Simulation summary

We ran HSE on the (110) surface of zircon-type ScVO4 in I41/amd (12.0 Å film) and found that its calculated minimum direct band gap is 4.088 eV. When bulk ScVO4 (I41/amd) is measured, the optical gap is 3.49 eV (77 K, lowest band of the luminescence excitation spectrum). We ran HSE on SrCuBi(11-20) surface in P6₃/mmc (9.2-Å-thick slab) and found that its calculated minimum direct band gap is 0.914 eV. When In₄GaN₅(100) surface in Imm2 (3.4-Å-thick slab) is calculated with HSEsol, the calculated minimum direct band gap is 2.473 eV. In experiments on Ga0.2In0.8N (alloy, P63mc), the band gap is 0.98 eV (film, 10 K, photoluminescence). We ran r2SCAN+D3(BJ) on a freestanding sheet of VTe₂H in R3m (thickness 1 layer) and found that its calculated minimum direct band gap is 1.363 eV.